DFT results

Compound & Space group & System & Method & Remark & Result & experiment \\
\hline
ordered In₀.₅Ga₀.₂₅Al₀.₂₅N & Cm & - & GGA-PBE & - & unit-cell parameter a 12.37 Å; unit cell dimension b 3.360 Å; c 5.871 Å; ρ 5.884 g/cm^3; mean NN distance 1.993 Å; angle β between the conventional lattice vectors a and c 117.8 deg & - \\
titanium(IV) oxide (TiO₂) & P3₁21 & P replacing O, substitution level 1/18 & r²SCAN & - & unit-cell parameter a 5.608 Å; c 6.072 Å; average distance from the dopant site to its 2 nearest neighbors 2.414 Å; relative change in mean atomic volume -6.244 % & - \\
ordered HfSe₁.₅S₀.₅ & P3̄m1 & - & PBE+D3(BJ) & - & unit-cell parameter a 7.364 Å; c 6.029 Å; ρ 7.342 g/cm^3; mean NN distance 2.614 Å; mean separation ⟨d⟩ between sulfur and its 3 closest neighbors 2.546 Å & - \\
InScO₃ & R3c & Ce replacing In, substitution level 1/8 & GGA-PBE & - & unit-cell parameter a 5.503 Å; c 14.59 Å; average distance from the dopant site to its 6 nearest neighbors 2.355 Å; relative change in mean atomic volume 1.433 % & - \\
ordered Al₀.₅Ga₀.₅F₃ & R3̄ & - & GGA-PBE & - & unit-cell parameter a 5.067 Å; c 12.95 Å & - \\
tantalum digermanide (TaGe₂) & P3₂12 & Al replacing Ge, substitution level 1/18 & GGA-PBEsol & - & unit-cell parameter a 4.934 Å; c 6.759 Å; average distance from the dopant site to its 10 nearest neighbors 2.772 Å; relative change in mean atomic volume -0.066 % & - \\
Na₄CaCS & P6̄m2 & As replacing S, substitution level 1/4 & GGA-PBEsol & - & unit-cell parameter a 4.488 Å; c 8.766 Å; average distance from the dopant site to its 8 nearest neighbors 2.905 Å; relative change in mean atomic volume 1.595 % & - \\
body-centered tetragonal zinc monoxide & - & Cu replacing Zn, with 12.5% copper & GGA-PBEsol & - & unit-cell parameter a 5.542 Å; c 3.211 Å; average distance from the dopant site to its 4 nearest neighbors 1.984 Å; relative change in mean atomic volume -0.115 % & - \\
beta-trisilicon tetranitride & - & Al replacing Si, substitution level 1/12 & GGA-PBE & - & unit-cell parameter a 7.719 Å; c 2.941 Å; average distance from the dopant site to its 4 nearest neighbors 1.844 Å; relative change in mean atomic volume 1.672 % & - \\
Ca₂CdGe & Fmmm & Hf replacing Ca (14-fold site), with 12.5% hafnium & GGA-PBE & - & unit-cell parameter a 8.114 Å; unit cell dimension b 9.766 Å; c 10.03 Å; average distance from the dopant site to its 14 nearest neighbors 3.333 Å; relative change in mean atomic volume -3.699 % & - \\
ordered PbTi₀.₅Hf₀.₅O₃ & Pmm2 & - & LDA & - & unit-cell parameter a 3.982 Å; unit cell dimension b 7.875 Å; c 4.134 Å & - \\
ordered Zr₀.₅Ti₀.₅O₂ & C2/m & - & GGA-PBEsol & - & unit-cell parameter a 12.71 Å; unit cell dimension b 3.866 Å; c 6.766 Å; ρ 4.245 g/cm^3; mean NN distance 1.909 Å; angle β between the conventional lattice vectors a and c 107.1 deg & Zr0.5Ti0.5O2 (orthorhombic, Pbcn): density = 5.15 g/cm³ (theoretical density from unit cell) \\
Hf2TiCN2 & I4mm & W substituting for Ti, 1 in 5 & GGA-PBEsol & - & unit-cell parameter a 3.158 Å; c 13.35 Å; average distance from the dopant site to its 6 nearest neighbors 2.238 Å; relative change in mean atomic volume 0.151 % & - \\
ZrTiSi2 & Pmn21 & - & GGA-PBEsol & - & unit-cell parameter a 3.698 Å; unit cell dimension b 6.694 Å; c 5.138 Å; ρ 5.098 g/cm^3; mean NN distance 2.524 Å; min. internuclear distance 2.425 Å & - \\
Zr₃GeO₈ & I4̄2m & Sc replacing Zr (4-fold site), substitution level 1/6 & r²SCAN & - & unit-cell parameter a 5.029 Å; c 10.45 Å; average distance from the dopant site to its 4 nearest neighbors 2.067 Å; relative change in mean atomic volume -0.007 % & - \\
MgAu2PbSn2 & R3m & Ge substituting for Sn (3-fold site), 12.5% Ge & GGA-PBEsol & - & unit-cell parameter a 4.566 Å; c 23.90 Å; average distance from the dopant site to its 3 nearest neighbors 2.658 Å; relative change in mean atomic volume -1.181 % & - \\
InAlO₃ & P6₃/mmc & Ge replacing Al, substitution level 1/6 & GGA-PBE & - & unit-cell parameter a 3.317 Å; c 12.06 Å; average distance from the dopant site to its 5 nearest neighbors 1.957 Å; relative change in mean atomic volume 2.280 % & - \\
Ga₂AlP₂Sb & Imm2 & Ge replacing Ga (next to 2 P and 2 Sb), 1-in-10 doping, with -2.25% equibiaxial strain parallel to (001), a {001} plane of the underlying tetragonal lattice & GGA-PBEsol & - & unit-cell parameter a 3.920 Å; unit cell dimension b 3.922 Å; c 17.49 Å; average distance from the dopant site to its 4 nearest neighbors 2.506 Å; relative change in mean atomic volume 0.506 % & - \\
A15 V₃Co & - & Al replacing Co, substitution level 1/8 & GGA-PBE & - & unit-cell parameter a 4.666 Å; average distance from the dopant site to its 12 nearest neighbors 2.643 Å; relative change in mean atomic volume 1.160 % & - \\
TaWS₄ & P6̄m2 & Bi replacing Ta, substitution level 1/4 & r2SCAN+D3(BJ) & - & unit-cell parameter a 3.309 Å; c 12.33 Å; average distance from the dopant site to its 6 nearest neighbors 2.656 Å; relative change in mean atomic volume 4.205 % & - \\
ordered W₀.₅Mo₀.₅S₀.₅Se₁.₅ & P3m1 & Cr replacing Mo, substitution level 1/4 & PBE+D3(BJ) & doubtful & unit-cell parameter a 3.235 Å; c 12.55 Å; average distance from the dopant site to its 6 nearest neighbors 2.394 Å; relative change in mean atomic volume -0.971 % & - \\
W2Mo2Se7Te & Pm & - & PBE+D3(BJ) & - & unit-cell parameter a 5.721 Å; unit cell dimension b 3.307 Å; c 12.92 Å & - \\
Cu₂ZnGeTe₄ & I4̄ & Co replacing Cu (site 1 of 2), +0.8% equibiaxial strain parallel to (001), Co doping level 12.5% & GGA-PBEsol & - & unit-cell parameter a 6.023 Å; c 11.76 Å; average distance from the dopant site to its 4 nearest neighbors 2.456 Å; relative change in mean atomic volume -0.283 % & - \\
4H-metallic silver & P6₃/mmc & - & GGA-PBE & - & unit-cell parameter a 2.919 Å; c 9.669 Å; ρ 10.04 g/cm^3; mean NN distance 2.919 Å; min. internuclear distance 2.919 Å & a = 2.886, c = 10 Å (diffraction); Ag (Fm-3m): density = 10.5 g/cm³ (bulk) \\